First-principles data

When Mg3Bi2 (P-3m1) is measured, the shear modulus is 13.4 GPa (resonant ultrasound spectroscopy) and the Young's modulus is 36 GPa (by resonant ultrasound spectroscopy). Within PET-OMat-S+D3(BJ) (machine-learned potential), trigonal Mg3Bi2 is found to have a G_VRH of 14.88 GPa, a Young's modulus E in the Hill approximation of 40.20 GPa, a second-order elastic constant C11 of 64.10 GPa, a second-order elastic constant C12 of 44.25 GPa, a second-order elastic constant C13 of 28.31 GPa and a second-order elastic constant C33 of 74.67 GPa.
PtZnSeTe (P4/mmm) was studied in PET-OMAD-S (machine-learned potential), where its G_VRH equals 32.50 GPa, its Young's modulus E in the Hill approximation equals 87.96 GPa, its second-order elastic constant C11 equals 138.5 GPa, its second-order elastic constant C12 equals 107.8 GPa, its second-order elastic constant C13 equals 50.20 GPa and its second-order elastic constant C33 equals 205.1 GPa.
Within PET-OMat-S (machine-learned potential), CdHgZnSe3 (cadmium mercury zinc selenide) (Imm2, orthorhombic) is found to have a G_VRH of 18.16 GPa and a Young's modulus E in the Hill approximation of 48.24 GPa.
In the lab, unstrained CdS (P63mc) shows a Young's modulus of 45 GPa, a C11 of 90.7 GPa and a C13 of 51 GPa. In the lab, unstrained CdS (hexagonal, P63mc) shows a shear modulus of 15 GPa (polycrystal, 293 K) and a C12 of 52.08 GPa (single crystal, 298 K). In the lab, unstrained CdS (wurtzite, P63mc) shows a C33 of 91.8 GPa. CdS (cadmium sulfide) (P63mc, hexagonal) (on the lattice of CdSe) was studied in PET-OMAD-S (machine-learned potential), where its G_VRH equals 19.19 GPa, its Young's modulus E in the Hill approximation equals 48.11 GPa, its second-order elastic constant C11 equals 59.34 GPa, its second-order elastic constant C12 equals 21.51 GPa, its second-order elastic constant C13 equals 16.36 GPa and its second-order elastic constant C33 equals 65.28 GPa.
Within SevenNet-0+D3(BJ) (machine-learned potential), SnTi2SiO8 (Cmm2, orthorhombic) is found to have a G_VRH of 105.8 GPa, a Young's modulus E in the Hill approximation of 273.8 GPa, a Poisson's ratio (Hill) of 0.294, a polycrystalline longitudinal sound velocity of 8.531 km s⁻¹, a polycrystalline shear wave velocity of 4.606 km s⁻¹ and a θD^el of 703.8 K.
Within MACE-MPA-0 (machine-learned potential), Li2ZnSnS4 (lithium zinc tin sulfide) (I-4, tetragonal) is found to have a G_VRH of 19.90 GPa, a Young's modulus E in the Hill approximation of 50.76 GPa, a second-order elastic constant C11 of 53.52 GPa, a second-order elastic constant C12 of 25.74 GPa, a second-order elastic constant C13 of 32.29 GPa and a second-order elastic constant C33 of 51.69 GPa.
Within MACE-MPA-0 (machine-learned potential), Nb2BAs (P63/mmc, hexagonal) is found to have a G_VRH of 106.6 GPa, a Young's modulus E in the Hill approximation of 272.2 GPa, a second-order elastic constant C11 of 315.3 GPa, a second-order elastic constant C12 of 103.3 GPa, a second-order elastic constant C13 of 171.1 GPa and a second-order elastic constant C33 of 318.8 GPa.
Within GFN1-xTB (tight binding), zinc-blende SiGe (F-43m) is found to have a G_VRH of 39.22 GPa, a Young's modulus E in the Hill approximation of 100.5 GPa, a second-order elastic constant C11 of 114.5 GPa, a second-order elastic constant C12 of 57.29 GPa and a second-order elastic constant C44 of 48.45 GPa.
Within GGA-PBE, MgSnN2 (magnesium tin nitride) (P3m1, trigonal) is found to have a G_VRH of 57.03 GPa, a Young's modulus E in the Hill approximation of 146.6 GPa, a second-order elastic constant C11 of 205.2 GPa, a second-order elastic constant C12 of 85.63 GPa, a second-order elastic constant C13 of 63.01 GPa and a second-order elastic constant C33 of 194.0 GPa.
monoclinic InSe (C2/m, monoclinic) was studied in DFT-LDA, where its G_VRH equals 18.28 GPa, its Young's modulus E in the Hill approximation equals 46.49 GPa and its Poisson's ratio (Hill) equals 0.272.
Within MACE-MPA-0 (machine-learned potential), In2Ga2NSb3 (R3m) is found to have a G_VRH of 18.53 GPa, a Young's modulus E in the Hill approximation of 49.48 GPa, a second-order elastic constant C11 of 76.01 GPa, a second-order elastic constant C12 of 34.84 GPa, a second-order elastic constant C13 of 33.49 GPa and a second-order elastic constant C33 of 98.28 GPa.
Measurements on HgSe (F-43m) find a shear modulus of 14.8 GPa (isotropic average of measured elastic constants). Within MACE-MPA-0+D3(BJ) (machine-learned potential), wurtzite HgSe (P63mc) is found to have a G_VRH of 9.63 GPa, a Young's modulus E in the Hill approximation of 26.93 GPa, a second-order elastic constant C11 of 56.53 GPa, a second-order elastic constant C12 of 41.21 GPa, a second-order elastic constant C13 of 32.50 GPa and a second-order elastic constant C33 of 72.41 GPa.